[PET-MAD-S 1.6 (machine-learned potential)] Tl2As2SnS6 [P-3]: Hill shear modulus = 14.65 GPa, Young's modulus (Voigt–Reuss–Hill average) = 37.79 GPa, elastic stiffness constant C11 = 75.68 GPa, elastic stiffness constant C12 = 34.31 GPa, elastic stiffness constant C13 = 13.48 GPa, elastic stiffness constant C33 = 31.58 GPa
[TPSS] MnGeS2 [C2/m] (remark: doubtful: it includes the strain energy of another functional's geometry): enthalpy of formation = -0.40 eV/atom
[MACE-MPA-0 (machine-learned potential)] Cd5PbS2Se4 [Cm], +0.75% axial strain in the [010] direction: mean atomic volume = 30.4 Å³ per atom
[LAK] ordered Cd0.2Zn0.8S [R3m] (remark: doubtful: it includes the strain energy of another functional's geometry): enthalpy of formation = -1.04 eV/atom
[PBEsol] SnReNi2 [Fm-3m], fixed Ni2MnSn cell: largest local magnetic moment (spin contribution) = 0.591 Bohr magnetons
[optB88-vdW] Mg4As2Se [P-6m2]: mh* (harmonic average over directions) = 0.430 mₑ
[PBEsol] SnTiBa2O6 [P4mm]: theoretical smallest direct gap = 3.008 eV
[PBE0@PBE] PbCdS2O6 [Pm]: theoretical smallest direct gap = 5.384 eV
[PBEsol] ordered Si0.5Ge0.5 [R3m], (0001)-plane biaxial strain: -0.5%: frequency of the lowest Γ-point optical mode (negative values denote imaginary frequencies) = 80.41 1/cm
[EAM (force field)] Co3Pt2Cu3 [P4mm]: Hill shear modulus = 52.00 GPa, Young's modulus (Voigt–Reuss–Hill average) = 141.8 GPa, elastic stiffness constant C11 = 206.2 GPa, elastic stiffness constant C12 = 155.8 GPa, elastic stiffness constant C13 = 157.4 GPa, elastic stiffness constant C33 = 210.5 GPa
[PBE] Co8SrP5 [Pmmn]: mean atomic volume = 12.3 Å³ per atom
[optB88-vdW] Ni6PtCo3Fe2 [Pm], (010)-plane biaxial strain: -1%: net magnetization = 1.17 μB/atom
[PBE+U] layered MnLi2O3 [C2/m]: net magnetization = 0.50 μB/atom
[rev-vdW-DF2] Sn6C5Ge [P3m1]: mean atomic volume = 18.0 Å³ per atom
[PBE] Li2NbBiO6 [R3]: theoretical energy band gap = 1.48 eV
[PBE] rocksalt BP: mean atomic volume = 10.1 Å³ per atom; vs measured: BP (F-43m): volume = 11.77 Å³/atom (diffraction)